DFT (PBEsol) predicts that WPt4Ag3 (No. 139) (at the lattice parameters of WPt4Cu3) has a density of states within about 0.2 eV of the Fermi level of 0.572 states/eV per atom.
DFT (PBEsol) gives ordered In0.75Ga0.25As0.5Sb0.5 (No. 25) a lowest optical phonon at the zone centre (negative if imaginary) of 36.71 cm⁻¹.
r2SCAN meta-GGA predicts that ordered Hg0.5Mg0.5Se (No. 36) has a formation energy of -0.8 eV/atom.
r2SCAN meta-GGA gives CaZn7O12 (Im-3) a density of states within about 0.4 eV of the Fermi level of 0.704 states/eV per atom.
In experiments on TiTe2 (P-3m1), the volume is 26.76 Å³/atom (diffraction). HSE06+D3(BJ) predicts that CdI2-type TiTe2 has a volume of 24 Å³/atom.
DFT (PBEsol) predicts that ordered BaSi0.25Ge0.75 (No. 8) has a formation energy of -0.6 eV/atom.
PET-OMat-S (machine-learned potential) predicts that Pt4NiCu5 (No. 123) (biaxial ε∥ = -1%, (001) plane) has a volume of 13 Å³/atom.
GW (G₀W₀@HSE06) predicts that SnGe11Si2 (No. 160) (at a pressure of 4 GPa) (remark: doubtful) has a calculated smallest direct gap of 0.767 eV.
SevenNet-0 (machine-learned potential) gives Ba3YZn4 (P4/mmm) a volume of 31 Å³/atom.
OFR2 predicts that Nb2Pt3S6Se4 (No. 156) has a density of states within about 0.4 eV of the Fermi level of 0.301 states/eV per atom.
HISS gives Mo4Ag (No. 87) a volume of 16 Å³/atom.
MACE-MPA-0 (machine-learned potential) gives Hf3PdCu2Zn3 (No. 189) a volume of 16 Å³/atom.
r²SCAN-L predicts that Li4OBr2 (No. 139) (biaxial ε∥ = -1%, (110) plane) has a hole mass (harmonic mean over directions) of 2.012 m_e and a mean in-plane stress, positive in tension of -0.521 GPa.
SevenNet-l3i5 (machine-learned potential) predicts that Zn8S3O2SeTe2 (No. 25) has a bulk modulus of 67 GPa.
DFT (PBEsol) gives ordered Hf1.5Zr0.5NTe (No. 156) a calculated band gap of 0.0 eV.
HSE06 hybrid DFT predicts that Rh6SnPb (Cm) has a calculated band gap of 0.0 eV.
In experiments on unstrained Sb2Se2Te (hexagonal, R-3m), a = 4.12, c = 29.5 Å (single crystal, approximate, end of single-phase solid solution range). HSE06+D3 predicts that Sb2Se2Te (No. 166) (+2% [11-20] uniaxial strain) has a lattice constant a of 4.092 Å, a lattice constant c of 29.49 Å, a density of 6.088 g/cm³, a mean distance to the nearest neighbour of 2.847 Å, a shortest distance from Te to its first shell of neighbours of 3.130 Å and a longest distance from Te to its first shell of neighbours of 3.136 Å.
PET-OMat-S (machine-learned potential) predicts that W6PtRh (No. 123) (-1% [001] uniaxial strain) has an energy relative to the unstrained cell of 0.536 meV/atom and a uniaxial stress, positive in tension of -1.028 GPa.
PET-OMat-S (machine-learned potential) predicts that Ti6Al2PN (C2/m) has a volume of 15 Å³/atom.
vdW-DF-C09 gives Pt5Ag (No. 123) a volume of 15 Å³/atom.
PET-OMAD-S (machine-learned potential) predicts that Pb2Cd3SnS6 (No. 156) has an elastic constant C44 of 35.96 GPa, a Poisson's ratio (Hill average) of 0.317, a longitudinal speed of sound in a polycrystal of 3.899 km/s, a transverse speed of sound in a polycrystal of 2.019 km/s and an elastic Debye temperature of 239.4 K.
MACE-MPA-0 (machine-learned potential) predicts that Zr2MoSi2 (No. 12) has a shear modulus (Hill average) of 75.51 GPa, a Young's modulus (Hill average) of 197.1 GPa, a Poisson's ratio (Hill average) of 0.305, a longitudinal speed of sound in a polycrystal of 6.530 km/s, a transverse speed of sound in a polycrystal of 3.460 km/s and an elastic Debye temperature of 442.5 K.
BEEF-vdW predicts that Ta2RuGe2 (P4/mbm) has a volume of 16 Å³/atom.
MACE-MPA-0 (machine-learned potential) gives Ba3MgTa2S9 (No. 164) an elastic constant C44 of 27.06 GPa, a Poisson's ratio (Hill average) of 0.276, a longitudinal speed of sound in a polycrystal of 4.378 km/s, a transverse speed of sound in a polycrystal of 2.434 km/s and an elastic Debye temperature of 279.9 K.